{"formula": "LiNbO3-type zinc metagermanate", "xc": "PBE", "volume [A^3/atom]": 10.0}
{"formula": "BeFeCoSi(110) surface", "sg": "F-43m", "case": "3.8 Å film", "xc": "LDA", "remark": "doubtful: it includes the strain energy of another functional's geometry", "surface energy γ [J/m2]": 3.16}
{"formula": "monoclinic gallium(II) telluride", "case": "sheet, 1 layer", "xc": "PBE+D3(BJ)", "energy of cleavage [J/m2]": 0.34}
{"formula": "B20 rhodium monosilicide", "case": "Sb-for-Si substitution, 1 in 16", "xc": "PET-MAD-S 1.6 (machine-learned potential)", "ΔE_sub [eV]": 2.10}
{"formula": "CaPbF4", "sg": "P2_1/m", "xc": "PBEsol", "ΔEf [eV/atom]": -3.15}
{"formula": "Y3Ag2(100) surface", "sg": "P4/mbm", "case": "8.3 Å film", "xc": "PBE", "D(E) averaged from about 0.2 eV below to about 0.2 eV above EF [states/eV per atom]": 1.344}
{"formula": "Na3Ag2Cl5", "sg": "R-3m", "xc": "PBE", "c33 [GPa]": 41.88, "c44 [GPa]": 7.11}
{"formula": "Zr3Si3N8", "sg": "R3", "case": "neutral Cu in an interstitial position, 28-atom cell, from the pure elements", "xc": "MACE-MPA-0 (machine-learned potential)", "defect formation enthalpy ΔHf [eV]": 1.58}
{"formula": "PtPdSi2", "sg": "Pmn2_1", "xc": "PET-MAD-S 1.6 (machine-learned potential)", "volume [A^3/atom]": 14.9}
{"formula": "face-centered cubic copper", "xc": "CHGNet 0.3.0 (machine-learned potential)", "volume [A^3/atom]": 11.8, "lab value": "volume 11.60 Å³/atom (diffraction)"}
{"formula": "Cu2Al3", "sg": "P-3m1", "case": "neutral Al monovacancy (6-fold site), 45-atom cell", "xc": "r2SCAN", "mean outward NN displacement Δr around the defect [Å]": -0.067, "maximum change in position of a host atom [Å]": 0.073}
{"formula": "In2Ga2S3Se", "sg": "P3m1", "xc": "HSE06", "calculated largest Eg near the Fermi energy [eV]": 1.707, "calculated HOMO-LUMO energy gap ΔEHL [eV]": 1.707}
{"formula": "GeBiSbTe4", "sg": "R3m", "xc": "r²SCAN+rVV10", "calculated energy band gap [eV]": 0.57, "lab value": "GeBiSbTe4 (trigonal, R-3m): band gap 0.2 eV"}
{"formula": "Hf8C5", "sg": "R-3m", "xc": "optB88-vdW", "D(E) averaged from about 0.4 eV below to about 0.4 eV above EF [states/eV per atom]": 0.411}
{"formula": "Ga2Ta3(100) surface", "sg": "P4/mbm", "case": "13.7 Å film", "xc": "WC", "remark": "doubtful: it includes the strain energy of another functional's geometry", "surface energy γ [J/m2]": 2.92}
{"formula": "ferroelectric orthorhombic hafnium dioxide(100) surface", "case": "7.9 Å film", "xc": "r2SCAN", "electron affinity (EA) [eV]": 2.85, "lab value": "HfO2 (phase not stated): electron affinity 2.7 eV"}
{"formula": "ordered Ge1.5Sn1.5N4", "sg": "P-6", "xc": "MACE-MPA-0 (machine-learned potential)", "volume [A^3/atom]": 14.7}
{"formula": "LaScSi(100) surface", "sg": "I4/mmm", "case": "8.7 Å film", "xc": "PBE", "D(E) averaged from about 0.2 eV below to about 0.2 eV above EF [states/eV per atom]": 1.491}
{"formula": "Nb3Al5", "sg": "Pmmm", "case": "neutral Al monovacancy (site 2 of 4), 32-atom cell", "xc": "RPBE", "D(E) averaged from about 0.4 eV below to about 0.4 eV above EF [states/eV per atom]": 0.493}
{"formula": "Heusler ZrCo2Sn", "sg": "Fm-3m", "xc": "r²SCAN+rVV10", "calculated energy band gap [eV]": 0.00}
{"formula": "GaAl3PSb2As", "sg": "Pm", "xc": "r2SCAN", "volume [A^3/atom]": 25.2}
{"formula": "L10-ordered MnGa(110) surface", "case": "3.8 Å film", "xc": "PBEsol", "magnetization M [μB per atom]": 1.71}
{"formula": "niobium monophosphide", "sg": "P-6m2", "xc": "r2SCAN", "length of lattice vector a [Å]": 3.332, "unit-cell parameter c [Å]": 3.323, "theoretical density [g cm⁻³]": 6.437, "mean distance to the closest neighbouring atom [Å]": 2.542, "minimum nearest-neighbour distance [Å]": 2.542, "lab value": "NbP (tetragonal, I41md): density 6.5 g/cm³ (298 K)"}
{"formula": "CsCl-type CsI", "sg": "Pm-3m", "case": "(110) surface, 13.2 Å film", "xc": "PBE+rVV10L", "electron affinity (EA) [eV]": 1.71, "lab value": "CsI (Pm-3m): electron affinity 0.1 eV"}
{"formula": "KBa3", "sg": "Fm-3m", "xc": "PBEsol", "theoretical density [g cm⁻³]": 3.050, "mean distance to the closest neighbouring atom [Å]": 4.304, "length of lattice vector a [Å]": 9.940, "avg. distance from K to its 8 NNs [Å]": 4.304, "avg. distance from Ba to its 8 NNs [Å]": 4.304}
{"formula": "hafnium trialuminide", "sg": "C2/m", "case": "Zr-for-Hf substitution, 1 in 8", "xc": "PBEsol", "ΔE_sub [eV]": -0.38}
{"formula": "YAuGe(11-20) surface", "sg": "P6_3mc", "case": "6.7 Å film", "xc": "PBE", "mean distance to the closest neighbouring atom [Å]": 2.776, "slab thickness between the outermost nuclei [Å]": 5.024, "minimum nearest-neighbour distance [Å]": 2.674}
{"formula": "MnCo3(111) surface", "sg": "Pm-3m", "case": "5.9 Å film", "xc": "PBEsol", "remark": "doubtful", "work function Φ [eV]": 5.27}
{"formula": "Y2TaNbO8", "sg": "C2", "case": "neutral Nb interstitial, 24-atom cell, from the pure elements", "xc": "PBE", "defect formation enthalpy ΔHf [eV]": 3.51}
{"formula": "InGaBi2", "sg": "P3m1", "xc": "MACE-MPA-0 (machine-learned potential)", "K0 [GPa]": 34}
{"formula": "B1 muriate of potash", "xc": "HSE06@PBE", "calculated minimum vertical band gap [eV]": 6.479, "lab value": "band gap 8.4 eV (rocksalt)"}
{"formula": "CaMg2Bi2(11-20) surface", "sg": "P-3m1", "case": "9.5 Å film", "xc": "PBE", "ionization potential (IP) [eV]": 4.06}